Compound  Space group  Case  Functional  Remark  Result  expt.
SrHg3Ga  No. 107  +0.75% uniaxial strain parallel to [100]  DFT (r2SCAN)  -  volume per atom 25.5 Å^3/atom  -
CdZn3W4O16  No. 3  under biaxial strain of -1% in the (100) plane  DFT (r2SCAN)  without LO-TO splitting  highest Γ-point phonon frequency 905 cm⁻¹  -
Zr2WIn  No. 123  -  DFT (r2SCAN)  -  mean density of states in a window of roughly ±0.2 eV centred on EF 0.521 states/eV per atom; avg. Fermi velocity vF 4.477 10⁵ m/s; Voigt–Reuss–Hill shear modulus 53.05 GPa; aggregate Young's modulus Y (VRH) 139.9 GPa; second-order elastic constant C11 211.2 GPa; second-order elastic constant C12 101.5 GPa  -
SrSn2Se3  Immm  -  HSE03  -  computed electronic band gap 0.88 eV  -
MnCu2Al3  No. 65  -  hybrid DFT (HSE06)  doubtful: it relaxed to a cell whose proportions differ from the given one's by over 8%  mean density of states in a window of roughly ±0.4 eV centred on EF 0.245 states/eV per atom; largest local magnetic moment (spin contribution) 3.741 μ_B  -
HfSiCSn  No. 156  -  DFT-PBEsol  -  ΔEf 0.50 eV/atom  -
Ga2S3  No. 44  under biaxial strain of -0.5% in the (001) plane  DFT-PBEsol  -  frequency of the lowest Γ-point optical mode (negative values denote imaginary frequencies) 77.17 cm⁻¹  -
Cu3AsS4  No. 31  under biaxial strain of +0.5% in the (100) plane  DFT-PBEsol  -  volume per atom 17.8 Å^3/atom  unstrained Cu3AsS4 (Pmn21): volume = 18.37 Å³/atom (diffraction)
Ta6MoW3  No. 38  -  PET-MAD-S 1.6 (machine-learned potential)  -  volume per atom 17.1 Å^3/atom  -
Sc2RuIn  No. 123  under 1.5 GPa pressure  WC  -  mean density of states in a window of roughly ±0.2 eV centred on EF 0.357 states/eV per atom; avg. Fermi velocity vF 5.431 10⁵ m/s  -
Sr2IrZnC  P4/mmm  -  DFT-PBEsol  -  bulk resistivity × MFP, basal plane 22.36 10⁻¹⁶ Ω m²; c-axis resistivity–mean free path product 9.331 10⁻¹⁶ Ω m²; Poisson's ratio (Voigt–Reuss–Hill average) 0.276; polycrystalline longitudinal elastic wave velocity vl 4.242 km/s; polycrystalline transverse sound velocity 2.359 km/s; θD^el 277.4 K  -
Rb2NaRhI4Br2  No. 12  under 1 GPa pressure  DFT-PBEsol  -  computed electronic band gap 1.13 eV  -
chalcostibite CuSbS2  No. 62  +3.6% uniaxial strain parallel to [100]  DFT (r2SCAN)  -  frequency of the lowest Γ-point optical mode (negative values denote imaginary frequencies) 34.07 cm⁻¹  -
La3RuZn2  No. 123  -  SevenNet-l3i5 (machine-learned potential)  -  volume per atom 25.1 Å^3/atom  -
Ag2GaAlS4  I-4  -  DFT-PBEsol  -  θD^el 269.4 K  -
SnIn2S2Te2  R3m  -  r2SCAN+rVV10  -  volume per atom 26.9 Å^3/atom  -